Calculations on a (11-20) slab of BaHfAu<sub>2</sub>Ga<sub>2</sub> [P-6m2] (6.7 Å thin film) with hybrid DFT (HSE06) yield a calculated electronic band gap of 0.00 eV. With hybrid DFT (HSE06), we obtain for YZr<sub>2</sub>Ni<sub>9</sub> [R-3m] a calculated electronic band gap of 0.00 eV. With DFT (PBEsol), we obtain for a (100) slab of distrontium cerate [Pbam] (12.1 Å thin film) a calculated electronic band gap of 2.05 eV. Calculations on TaWCo<sub>4</sub> [P-3m1] with PBEsol+SOC yield a calculated electronic band gap of 0.00 eV. With optB88-vdW, we obtain for a (001) slab of gamma-TaNO (12.8 Å thin film) a calculated electronic band gap of 1.71 eV. Measurements on bulk TaNO (C2/m) find a band gap of 2.03 eV (powder, optical). Calculations on a thin film exposing the (0001) face of rhodium (approx. thickness 13 Å, Ru instead of the outermost Rh) with DFT-LDA yield a calculated electronic band gap of 0.00 eV. Calculations on Sc3RhGaAl2Sn2 [Amm2] with r2SCAN+rVV10 yield a calculated electronic band gap of 0.00 eV. Calculations on a (100) slab of BaNiGe [Pnma] (11.7 Å thin film) with optB88-vdW yield a calculated electronic band gap of 0.00 eV. With DFT-LDA, we obtain for the (110) surface of YSO [Cmce] (5.1 Å film) a calculated electronic band gap of 2.19 eV. Calculations on PtPd [P-6m2] with hybrid DFT (HSE06) yield a calculated electronic band gap of 0.00 eV. Calculations on LaYCu<sub>4</sub>Si<sub>4</sub> [Cmmm] with hybrid DFT (HSE06) yield a calculated electronic band gap of 0.00 eV. Calculations on the (110) surface of ScRhPtZn [F-43m] (6.6 Å film) with DFT (PBEsol) yield a calculated electronic band gap of 0.00 eV. Calculations on a (110) slab of Sc<sub>2</sub>TiZn<sub>3</sub> [P4/mmm] (6.9 Å thin film) with HSEsol yield a calculated electronic band gap of 0.00 eV. With hybrid DFT (HSE06), we obtain for a (10-10) slab of Sc<sub>6</sub>PdSi<sub>2</sub> [P-62m] (12.6 Å thin film) a calculated electronic band gap of 0.00 eV. With DFT (r2SCAN), we obtain for a (110) slab of half-Heusler HfPtPb (4.5 Å thin film) (remark: doubtful: the gap is so narrow that the bands may be crossed or inverted) a calculated electronic band gap of 0.11 eV. With HISS, we obtain for 1T-HfTe2 [P-3m1] (remark: doubtful) a calculated electronic band gap of 0.21 eV. Calculations on a thin film exposing the (010) face of Bi<sub>5</sub>Sb<sub>7</sub> (~13 Å slab cut parallel to {11-20} of the hexagonal parent structure, with Sn occupying the outermost Sb sites) with hybrid DFT (HSE06) yield a calculated electronic band gap of 0.00 eV. With hybrid DFT (HSE06), we obtain for a (11-20) slab of CoAuAgSn<sub>2</sub> [P3m1] (4.3 Å thin film) a calculated electronic band gap of 0.00 eV. With hybrid DFT (HSE06), we obtain for a (11-20) slab of MgHfAs<sub>2</sub> [R3m] (7.6 Å thin film) a calculated electronic band gap of 0.49 eV. Calculations on a (100) slab of CaAu<sub>4</sub>Cd<sub>2</sub> [I4/mmm] (10.6 Å thin film) with HSE12 yield a calculated electronic band gap of 0.00 eV. With DFT (r2SCAN), we obtain for iron(III) selenide [R-3c] a calculated electronic band gap of 0.00 eV. With r2SCANh, we obtain for Sc<sub>2</sub>AlIn<sub>3</sub>N<sub>6</sub> [P31m] a calculated electronic band gap of 2.51 eV. With r2SCAN-L, we obtain for Ta2WS5Se [Cm] a calculated electronic band gap of 0.00 eV. Calculations on MnPd4Pt [C2/m] with hybrid DFT (HSE06) (remark: not the ground state) yield a calculated electronic band gap of 0.00 eV.